First-principles data

Sr2YAlO5 (space group P21)
functional: r²SCAN
mean atomic volume: 14.9 Å³ per atom

monoclinic germanium monophosphide
functional: GW (G0W0@r2SCAN)
theoretical band gap: 1.65 eV
observed: band gap = 0.9 eV